Computed values

Calculations on beta-carborundum (uniaxially strained by +3% along [110]) with DFT-PBEsol yield an average volume per atom of 10.5 Å3/atom. Experiment gives unstrained SiC (F-43m) a volume of 10.35 Å³/atom (diffraction).

Calculations on Ge2BiSb3Se8 (Cm, no. 8) with rev-vdW-DF2 yield an average volume per atom of 26.3 Å3/atom.

With DFT-PBEsol, we obtain for SrCa6Cd (P4/mmm, no. 123) ((001) plane strained biaxially by -1.6%) an average volume per atom of 37.2 Å3/atom.

Calculations on rhombohedral elemental antimony ((0001) plane strained biaxially by +2%) with DFT-PBEsol yield an average volume per atom of 30.4 Å3/atom. When unstrained Sb (R-3m) is measured, the volume is 30.20 Å³/atom (diffraction).

With rVV10, we obtain for gallium mononitride (P-6m2, no. 187) an average volume per atom of 14.2 Å3/atom. Measurements on GaN (P63mc) find a volume of 11.52 Å³/atom (diffraction).

With Stillinger-Weber (force field), we obtain for wurtzite cadmium(II) telluride (P6_3mc, no. 186) an average volume per atom of 34.0 Å3/atom. Experimentally, CdTe (F-43m) has a volume of 34.01 Å³/atom (diffraction).

Calculations on Hg2SeTe (P4/mmm) with MACE-MPA-0 (machine-learned potential) yield an average volume per atom of 27.1 Å3/atom.

Calculations on TiWCo6 (P4/mmm, no. 123) ((001) plane strained biaxially by +0.75%) with DFT-PBE yield an average volume per atom of 11.6 Å3/atom.